Simulation summary

- MgSnCSe (Amm2): DFT-PBEsol E<sub>f</sub> 0.14 eV atom⁻¹
- calcium nitride (CaN<sub>6</sub>) (Fddd, No. 70), biaxial ε<sub>∥</sub> = -2.4%, (100) plane: LMBJ (remark: doubtful) hole effective mass m<sub>h</sub>* harmonically averaged over directions 4.015 m_e
- thallium antimonide (TlSb<sub>2</sub>) (P6/mmm, No. 191), constrained to the TlBi<sub>2</sub> lattice: DFT (r2SCAN) (remark: doubtful) mean Fermi velocity ⟨v<sub>F</sub>⟩ 9.459 10⁵ m/s
- manganese nickel germanide (MnNiGe<sub>4</sub>) (P4/mmm, No. 123): DFT (r2SCAN) atomic volume 15.8 Å3/atom
- barium molybdenum selenide (BaMoSe<sub>3</sub>) (P6<sub>3</sub>/mmc, No. 194): hybrid DFT (HSE06) spin polarization near E<sub>F</sub> 70.42 %, largest local magnetic moment (spin contribution) 1.487 μ_B
- In2AlP3 (C2/m), +1.5% biaxial strain in the (001) plane: hybrid DFT (HSE06) calculated band gap E<sub>g</sub> 0.00 eV
- CaCd<sub>2</sub>AsSb (P3m1, No. 156): optPBE-vdW K<sub>0</sub> 43 GPa
- zinc-blende HgSe (F-43m), +1.5% shear strain between [001] and [110]: WC energy difference ΔE with respect to the unstrained lattice 0.380 meV per atom, τ 0.292 GPa
- perovskite-type Mn4C (Pm-3m): DFT-PBEsol (remark: doubtful; without LO-TO splitting) highest optical phonon frequency at Γ 795 cm⁻¹
- yttrium titanium bismuth oxide (YTi<sub>2</sub>BiO<sub>6</sub>) (I4mm, No. 107): WC net magnetization 0.17 Bohr magnetons per atom
- TiS2 (P63mc): HSE12s electron effective mass 0.69 m_e; vs measured: TiS2 (C6 (CdI2 type), P-3m1): electron mass 1.5 m_e (9e+20 carriers per cm³, 298 K, n-type, slightly Ti-rich)
- Fe3CuN (Pm-3m): PET-OMat-S (machine-learned potential) polycrystalline longitudinal sound velocity 4.568 km s⁻¹, polycrystalline shear wave velocity 2.411 km s⁻¹, Debye temperature from elastic wave velocities 362.3 K
- lithium calcium zirconium arsenide (Li<sub>2</sub>CaZrAs<sub>4</sub>) (P4mm, No. 99), biaxial ε<sub>∥</sub> = +0.75%, (110) plane: DFT-PBEsol atomic volume 18.8 Å3/atom
- intermetallic Hf<sub>2</sub>FeIn (P4/mmm, No. 123): RPA@PBEsol (remark: doubtful: it includes the strain energy of another functional's geometry) E<sub>f</sub> -0.18 eV atom⁻¹
- intermetallic Ca<sub>2</sub>PdAu<sub>3</sub>Cd<sub>2</sub> (P3m1, No. 156): DFT-PBEsol lowest optical phonon frequency at Γ (imaginary shown as negative) 49.19 cm⁻¹
- intermetallic FeIr<sub>2</sub>Zn (R-3m, No. 166), parallel spin alignment: AM05 density of states within about 0.4 eV of the Fermi energy 0.812 states/eV per atom, spin polarization near E<sub>F</sub> 2.08 %, largest local magnetic moment (spin contribution) 2.550 μ_B
- intermetallic La<sub>3</sub>Pd<sub>4</sub>Ag<sub>4</sub> (Immm, No. 71), constrained to the La<sub>3</sub>Pd<sub>4</sub>Zn<sub>4</sub> lattice: DFT (r2SCAN) K<sub>0</sub> 122 GPa
- intermetallic Ti<sub>5</sub>Ta<sub>4</sub>Pt (P4/mmm, No. 123): hybrid DFT (HSE06) calculated band gap E<sub>g</sub> 0.00 eV
- Ba<sub>4</sub>SnGe<sub>3</sub>O<sub>12</sub> (P1, No. 1), biaxial ε<sub>∥</sub> = +1%, (001) plane: hybrid DFT (HSE06) atomic volume 17.7 Å3/atom
- HfTiZr2Te8 (C2): optB88-vdW density of states within about 0.4 eV of the Fermi energy 0.409 states/eV per atom
- intermetallic Ni<sub>2</sub>AuAgSn<sub>4</sub> (P2/m, No. 10): PET-OMat-S (machine-learned potential) E<sub>f</sub> -0.17 eV atom⁻¹
- InNbO4 (P2/c): PET-OMat-S (machine-learned potential) atomic volume 12.6 Å3/atom; vs measured: volume 11.96 Å³/atom (diffraction)
- AgTmS2 (R-3m): PET-OMat-S (machine-learned potential) E<sub>f</sub> -1.29 eV atom⁻¹
- argyrodite Li<sub>6</sub>PO<sub>5</sub>Cl: DFT-PBEsol atomic volume 10.7 Å3/atom